Within learned potential, on a structure that it relaxed and DFT didn't, the (100) facet of NbO-type rhenium mononitride (slab: large) is found to have a H adsorption energy from a machine-learned potential (geometry optimized with that potential, not DFT) of -0.53 eV, a N adsorption energy from a machine-learned potential (geometry optimized with that potential, not DFT) of -0.20 eV and a ΔE_H* − ΔE_N* (ML potential, geometry relaxed by the same potential and not by DFT) of -0.33 eV.
Within r²SCAN, double perovskite BiYBa2O6 [Fm-3m, No. 225] is found to have a volume per atom of 16 A^3/atom. In experiments on it, the volume is 15.73 Å³/atom (diffraction).
Zr3Si2As4 [Pmmn] was studied in r²SCAN, where its bulk modulus K equals 123 GPa.
the titanium chromium carbide Ti2Cr2C3 [C2/m, No. 12] was studied in r²SCAN, where its bulk modulus K equals 197 GPa.
Within r²SCAN, ilmenite-type magnesium metagermanate [R-3, No. 148] is found to have a crystal density of 4.96 g/cm^3 and a cohesive energy of the solid of 5.16 eV per atom. Experiment gives it a density of 4.97 g/cm³ (ilmenite).
Mo2Ni6As2O17 [R32, No. 155] was studied in r2SCAN+U+rVV10, where its computed electronic band gap equals 3.1 eV.
the rubidium copper protactinium sulfide RbCu2PaS4 [Ama2, No. 40] was studied in r²SCAN, where its magnetic moment equals 0.0 μB per atom.
Within r2SCAN+rVV10, SnAu2Ca6Cs2Sb3 [P4mm, No. 99] is found to have a G of 13 GPa and a Young's modulus E of 35 GPa.
Within evGW0, Zn2La6O6Te2Se3 [Imm2, No. 44] is found to have a computed electronic band gap of 3.0 eV.
Within r²SCAN, Ru2GeSi [Fm-3m, No. 225] is found to have a volume per atom of 13 A^3/atom.
Within r²SCAN, Va_S⁰ in Ni2MgBaLi3K5As4S4 [P-1, No. 2] is found to have a change in net magnetic moment per vacancy of 0.00 μ_B.
Within learned potential, on a structure that it relaxed and DFT didn't, the (110) surface of IrCuAl2 [Fm-3m] is found to have a MLIP adsorption energy of CO at the MLIP-relaxed geometry, without DFT relaxation of -1.22 eV.
Within r²SCAN, the (102) facet of Ga2MgSiN4 [I-42m, No. 121] is found to have an ionization energy of 5.3 eV.
Within r²SCAN, ZnY2SbBr [R-3m, No. 166] (remark: the magnetic order is undecided) is found to have a magnetic moment of 0.0 μB per atom.
Within HSE, Ca4(CN2)N2 [Pnma] is found to have a heat of formation of -0.8 eV per atom.
Within HSE06+D3, the rubidium aluminum telluride RbAlTe2 [I-42d, No. 122] is found to have a computed minimum direct band gap of 3.01 eV, a computed band gap with SOC of 2.87 eV, a crystal density of 4.41 g/cm^3 and a signed distance to the hull of all other phases (positive above) of 64 meV/atom.
Within r2SCAN+rVV10, the cesium vanadium tin antimonide CsV9Sn7Sb4 [P6/mmm, No. 191] is found to have a crystal density of 6.58 g/cm^3, a cohesive energy of the solid of 4.07 eV per atom and a DOS(EF) of 0.335 per eV per atom.
Within r²SCAN, La2BiO2 [I4/mmm] is found to have a volume per atom of 24 A^3/atom.
Within r²SCAN, Fe2Co2NiAl5 [P4/mmm] is found to have a crystal density of 5.90 g/cm^3, a signed distance to the hull of all other phases (positive above) of 31 meV/atom, a cohesive energy of the solid of 4.56 eV per atom and a DOS(EF) of 0.28 per eV per atom.
Within HSE, TiZr3Ba8Se2S14 [C2/m, No. 12] is found to have a computed electronic band gap of 1.1 eV.
the scandium titanium nitride Sc4Ti4N7 [R3m, No. 160] was studied in r²SCAN, where its volume per atom equals 11 A^3/atom.
the lithium vanadium sulfide Li2VS2 [P-3m1, No. 164] was studied in r2SCAN+rVV10, where its volume per atom equals 15 A^3/atom.
Within r²SCAN, the (311) facet of D03 Fe3Ge is found to have a surface formation energy of 1.8 J m⁻².
Zn2TiO4 [Pnma] was studied in HSE, where its computed electronic band gap equals 4.8 eV. When Zn2TiO4 (cubic inverse spinel, Fd-3m) is measured, the optical gap is 3.56 eV (direct Tauc plot, phase assigned within multiphase powder, diffuse reflectance Tauc plot).